Calculated properties

crystal & symmetry & case & theory & remark & result & measured \\
\hline
Ca$_{3}$Ge$_{2}$As$_{4}$ & P2$_{1}$/c, #14 & electron carriers & r²SCAN + spin-orbit coupling & The undoped crystal's own electrons and holes change the coefficient by 10 μV/K or more up to 10¹⁸ per cm³ at 900 K, and the second set's often at heavier doping and lower temperature too. Those values hang on the gap, and on giving electrons and holes the same relaxation time. r2SCAN usually makes a gap too narrow. In the DFT code and without spin-orbit coupling, HSE06 gives these bands a gap of 1.22 eV & Seebeck coefficient at 900 K (doping 1e+18 per cm³) -527 μV/K; Seebeck coefficient at 900 K (doping 1e+19 per cm³) -469 μV/K; Seebeck coefficient at 900 K (doping 1e+20 per cm³) -274 μV/K; Seebeck coefficient at 900 K (doping 1e+21 per cm³) -92 μV/K & - \\
Hf$_{3}$C$_{2}$N & P-3m1, #164 & - & r2SCAN & - & calculated band gap with spin-orbit coupling 0.00 eV & - \\
AlSbSe$_{3}$ & Cmc2$_{1}$, #36 & - & r²SCAN and r²SCAN+rVV10 & - & refractive indices for light polarised (along a) 3.154; refractive indices for light polarised (along b) 2.609; refractive indices for light polarised (along c) 2.850 & - \\
Sr3AsN & Pnma & - & r²SCAN+rVV10 and r²SCAN & - & electron Frohlich coupling 1.44; electron polaron binding 51 meV; electron polaron mass 0.64 m_e; hole Frohlich coupling 1.77; hole polaron binding 63 meV; hole polaron mass 1.1 m_e & - \\
Sn$_{2}$TeSe$_{6}$ & C2/m, #12 & mobile holes (h⁺) & r²SCAN + spin-orbit coupling & The undoped crystal's own electrons and holes change the coefficient by 10 μV/K or more up to 10¹⁹ per cm³ at 600 K and up to 10²⁰ at 900 K, and the second set's often at heavier doping and lower temperature too. Those values, of which some even have their sign reversed, hang on the gap, and on giving electrons and holes the same relaxation time. r2SCAN usually makes a gap too narrow. HSE06 gives these bands a gap of 0.58 eV & Seebeck coefficient at 900 K (doping 1e+18 per cm³) -52 μV/K; Seebeck coefficient at 900 K (doping 1e+19 per cm³) 24 μV/K; Seebeck coefficient at 900 K (doping 1e+20 per cm³) 232 μV/K; Seebeck coefficient at 900 K (doping 1e+21 per cm³) 89 μV/K & - \\
AgCu$_{2}$VSe$_{4}$ & P-42m, #111 & - & r²SCAN + spin-orbit coupling & The undoped crystal's own electrons and holes change the coefficient by 10 μV/K or more up to 10¹⁹ per cm³ at 900 K, and the second set's often at heavier doping and lower temperature too. Those values hang on the gap, and on giving electrons and holes the same relaxation time. r2SCAN usually makes a gap too narrow. HSE06 gives these bands a gap of 1.59 eV & undoped conductivity over relaxation time (a, 600 K) 0.0028 ×10¹⁸ per Ω m s; undoped conductivity over relaxation time (a, 900 K) 0.085 ×10¹⁸ per Ω m s; undoped conductivity over relaxation time (c, 600 K) 0.0044 ×10¹⁸ per Ω m s; undoped conductivity over relaxation time (c, 900 K) 0.12 ×10¹⁸ per Ω m s & - \\
Ag2ZnO4 & I41/a & - & r2SCAN & has imaginary modes & most imaginary phonon frequency -39 cm-1; highest phonon frequency 643 cm-1; highest longitudinal phonon frequency at gamma 643 cm-1 & - \\
NaBa$_{3}$NbO$_{6}$ & R-3c, #167 & 300 K & r2SCAN & - & frequency below which heat is carried (50%) 44 cm-1; frequency below which heat is carried (90%) 137 cm-1 & - \\
NdAlGe2O7 & P21/c & at 600 K & r2SCAN & - & frequency below which heat is carried (50%) 61 cm-1; frequency below which heat is carried (90%) 148 cm-1 & - \\
NaSi2O4(OH)·H2O & Fdd2 & - & HSE06 & - & electronic permittivity 2.24; refractive index 1.50; birefringence 0.027; reflectance below the gap 0.040; electronic polarisability 9.01 Å³ per formula unit & refractive index 1.507 (at 589 nm, middle principal value) \\
SrY$_{2}$Se$_{4}$ & Cmcm, #63 & 300 K & r²SCAN+rVV10 & - & lattice thermal conductivity 2.0 W/(m K); isotopically pure lattice thermal conductivity 2.0 W/(m K); lattice thermal conductivity in 100 nm grains 1.6 W/(m K); lattice thermal diffusivity 1.4 mm²/s; isochoric heat capacity 1.44 MJ/(m³ K); heat capacity weighted anharmonic linewidth percent of frequency 2.2 & - \\
SrGaO(BO$_{3}$) & Pccn, #56 & gallium 2p3/2 core state & HSE06 & - & binding energy from the valence band top 1111.97 eV & - \\